Ag2PbAlF8 (P-1, triclinic) by DFT (r2SCAN) => volume 14.2 Å³/atom
Ca2YTaN4 (P2/m, monoclinic) by DFT (r2SCAN) => volume 13.4 Å³/atom
Pd2PtSn2 (Cmc21) by DFT (r2SCAN) => volume 17.9 Å³/atom
CoSO4 (P3121, trigonal) by r2SCAN+U => volume 13.2 Å³/atom; vs expt.: CoSO4 (Pnma): volume 11.45 Å³/atom (diffraction)
Cs3Cd2GeBr9 (P-3m1, trigonal) by r2SCAN+rVV10 => volume 33.2 Å³/atom
Ba2Ga3Al4Si (P-4m2, tetragonal) by DFT (r2SCAN) => volume 22.5 Å³/atom
Zr6CBr12 (R-3) by r2SCAN+rVV10 => volume 26.1 Å³/atom
TiCoNiIr (Pmmm, orthorhombic) by DFT (r2SCAN) => volume 12.6 Å³/atom
VTeF2 (P2/c, monoclinic) by r2SCAN+U+rVV10 => volume 18.5 Å³/atom
Dy2PtAl6Si4 (R-3m, rhombohedral) by DFT (r2SCAN) => volume 19.4 Å³/atom; vs expt.: volume 19.37 Å³/atom (293 K, diffraction)
La3Pd2Ga3 (P-62m) by DFT (r2SCAN) => volume 23.9 Å³/atom
YSc5Ga6 (Immm, orthorhombic) by DFT (r2SCAN) => volume 19.3 Å³/atom
Ti5WZn4 (P4/mmm) by DFT (r2SCAN) => volume 15.6 Å³/atom
LaCo4Sn6 (I-42m) by DFT (r2SCAN) => volume 19.3 Å³/atom
K2LiEuCl6 (Fm-3m, cubic) by r2SCAN+rVV10 => volume 27.1 Å³/atom
C12H10CdCl2N2O6 (P21/c, monoclinic) by r2SCAN+rVV10 => volume 11.2 Å³/atom